First-principles data

Crystal  Space group  Case  Functional  Remark  Volume [Å³/atom]  experiment
MgBi  P-6m2  -  r²SCAN  doubtful: it relaxed to a cell whose proportions differ from the given one's by over 8%  27.7  -
rock-salt CaS  Fm-3m  -1% uniaxial strain along [001]  revPBE  -  23.8  unstrained CaS (Fm-3m): volume = 23.03 Å³/atom (diffraction)
BaCrO2  P4/mmm  -  PBE  -  15.7  -
platinum  -  -  LAK  -  16.1  volume = 15.08 Å³/atom (diffraction)
LaAlSi  I41md  -  MACE-MPA-0 (machine-learned potential)  -  22.9  -
Ge2Si  P3m1  +2% uniaxial strain along [11-20]  PET-OMAD-S (machine-learned potential)  -  21.9  -
Pt4GeSi3  Pm  -  PW91  -  16.0  -
InGaAs2  R-3m  -  PBEsol  -  20.6  -